DFT-LDA gives GaAlN2 (space group P3m1) (-2.25% uniaxial strain along [11-20]) a lattice constant a of 3.123 Å, a lattice constant c of 5.080 Å, a density of 4.899 g/cm³, a mean distance to the nearest neighbour of 1.889 Å, a shortest distance from Ga to its first shell of neighbours of 1.909 Å and a longest distance from Ga to its first shell of neighbours of 1.941 Å.
DFT (PBE) predicts that MoTaN (space group P4/nmm) has a density of states within about 0.2 eV of the Fermi level of 0.259 states/eV per atom.
PET-MAD-S 1.6 (machine-learned potential) predicts that ordered Cs$_{0.5}$Rb$_{0.5}$PbF$_{3}$ (space group P4/mmm) (remark: without LO-TO splitting) has a top optical phonon of 393 cm⁻¹.
PET-OMat-S+D3(BJ) (machine-learned potential) predicts that defect chalcopyrite zinc gallium selenide (space group I$\bar{4}$) (+1% biaxial strain in the (001) plane) has an energy relative to the unstrained cell of 0.898 meV/atom and a mean in-plane stress, positive in tension of 0.592 GPa.
PBEsol+D3(BJ) predicts that ordered InGa$_{0.5}$Al$_{0.5}$Se$_{3}$ (space group R3) (-1.5% uniaxial strain along [11-20]) (remark: doubtful: the k-mesh, or the interpolation on it, may be too coarse) has a density of states within about 0.2 eV of the Fermi level of 0.017 states/eV per atom.
PBE+D3 gives CuPt-ordered InAs$_{0.5}$Sb$_{0.5}$ (remark: without LO-TO splitting) a top optical phonon of 201 cm⁻¹.
PET-OMat-S (machine-learned potential) predicts that NbTa$_{2}$CN$_{2}$ (space group Imm2) (remark: without LO-TO splitting) has a top optical phonon of 710 cm⁻¹.
DFT-LDA predicts that GeSiN2O (space group Cm) (+2% biaxial strain in the (001) plane, other dimensions held) has a calculated smallest direct gap of 3.262 eV.
DFT (r2SCAN) predicts that ordered Na$_{0.5}$Li$_{0.5}$FeF$_{3}$ (space group Amm2) (no spin) (remark: doubtful: it includes the strain energy of another functional's geometry) has an energy relative to the ferromagnetic start of 1497 meV per Fe atom.
DFT (PBEsol) predicts that FePt (space group R$\bar{3}$m) has a net moment of 1.6 μB per atom. Experimentally, FePt (P4/mmm) has a net moment of 1.7 μB/atom.
PBE+U predicts that V$_{3}$Ba$_{3}$C$_{2}$O$_{12}$ (space group P$\bar{6}$2m) has a largest spin moment on one atom of 1.680 μB.
PET-OMat-S (machine-learned potential) gives ScInN2 (space group Amm2) a bulk modulus of 178 GPa.
GFN1-xTB (tight binding) gives ordered Sn$_{0.5}$Ge$_{0.25}$Si$_{0.25}$ (space group Pmm2) (remark: without LO-TO splitting) a top optical phonon of 345 cm⁻¹.
DFT (PBE) gives CuPt-ordered GaAs$_{0.5}$Sb$_{0.5}$ (space group R3m) a lattice constant a of 4.236 Å, a lattice constant c of 20.76 Å, a density of 5.191 g/cm³, a mean distance to the nearest neighbour of 2.543 Å, a shortest distance from Ga to its first shell of neighbours of 2.488 Å and a longest distance from Ga to its first shell of neighbours of 2.690 Å.
DFT (PBEsol) predicts that NiCoMo$_{2}$Si$_{2}$ (space group R$\bar{3}$m) (-1% biaxial strain in the (0001) plane) has a density of states within about 0.2 eV of the Fermi level of 0.697 states/eV per atom, an energy relative to the unstrained cell of 2.399 meV/atom and a mean in-plane stress, positive in tension of -2.347 GPa.
DFT (PBEsol) gives NiLi$_{2}$H$_{4}$ (space group I4/mmm) (remark: doubtful; without LO-TO splitting) a top optical phonon of 1884 cm⁻¹.